## Ag2PS3 (P-1)
r²SCAN+D4 results
computed minimum direct band gap: 2.02 eV

## Mn2Ni2Be (I4/mmm)
r²SCAN+rVV10 results
magnetic moment per atom: 0.00 μB/atom

## HfCs₂Br₄F₂ (I4/mmm, #139)
r²SCAN+rVV10 results
G: 7 GPa
modulus of elasticity: 18 GPa

## quadruple perovskite Mn₇NaO₁₂ (Im3̄, #204), double counting: following, kelvin: 600
PBEsol+DMFT at 600 K results
proportion of states on the magnetic ions at the poorer edge of the DMFT band gap, defined as 0 if the gap is absent or set by a broad band: 0.0 %
DMFT lasting moment m averaged over the Mn sites: 3.6 μB

## FeTc₂Sb (Fm3̄m, #225)
PBE results
E_form: 0.15 eV atom⁻¹

## Al₄BaS₇ (Cm, #8)
r²SCANh results
computed energy band gap: 3.48 eV

## KReO₂C₂N₂ (P4/mmm, #123)
r2SCAN results
average volume per atom: 16.9 Å3/atom

## Pb₂BaCl₆ (P3̄1m, #162)
HSEsol results
E_form: -1.71 eV atom⁻¹

## AcB₆ (Pm3̄m, #221)
r2SCAN results
average volume per atom: 10.6 Å3/atom

## Sr2CrOsO5 (I4mm)
r2SCAN results
average volume per atom: 13.1 Å3/atom

## FeNaO₂ (Pmc2₁, #26)
r²SCAN+U results
average volume per atom: 13.5 Å3/atom
expt.: FeNaO2 (Pna21): volume = 13.60 Å³/atom (diffraction)

## Hf4Os5Sn (R-3m), no spin
r2SCAN results
E_form: -0.57 eV atom⁻¹

## Ir₂Mn₃Hf₅ (R3̄m, #166), element: H
r2SCAN results
average binding energy per inserted H atom: 0.48 eV

## CdBa (Pm3̄m, #221)
r2SCAN results
average volume per atom: 38.1 Å3/atom

## MoO₃H₂ (Cc, #9)
r²SCAN+D4 results
volumetric mass density: 3.82 g/cc
decomposition energy (negative if stable): 182 meV/atom

## Ni5W2O12 (P-31m)
r²SCAN+U results
magnetic moment per atom: 0.00 μB/atom

## LaRb₃F₆ (P2₁/c, #14)
r2SCAN results
volumetric mass density: 3.80 g/cc
decomposition energy (negative if stable): 44 meV/atom
atomisation energy per atom: 4.65 eV atom⁻¹

## TaRa₂TlO₆ (Fm3̄m, #225)
r2SCAN results
O₂ release energy: 3.21 eV per molecule
mass loss as O₂ in the first decomposition step: 1.7 %

## ordered NaHg₀.₅Cd₀.₅ (F4̄3m, #216)
r2SCAN results
average volume per atom: 23.5 Å3/atom

## HfEuO₃ (Imma, #74)
r2SCAN results
remark: the magnetic order is undecided
largest local moment: 6.72 μB
saturation magnetisation μ_0M_s: 1.20 T
min(E_non-FM) − E_FM: 1 meV per magnetic atom

## Zr₂Fe₂Li₄O₉ (Pmma, #51)
r²SCAN+U results
E_form: -2.65 eV atom⁻¹

## ReTeS (F4̄3m, #216)
vdW-DF3-opt2 results
magnetic moment per atom: 0.00 μB/atom

## MgTe (F-43m)
PBE results
computed energy band gap: 2.33 eV
expt.: band gap = 3.6 eV

## K3Cr4O12 (R3)
r²SCAN+U results
largest local moment: 2.39 μB
saturation magnetisation μ_0M_s: 0.00 T
min(E_non-FM) − E_FM: -2 meV per magnetic atom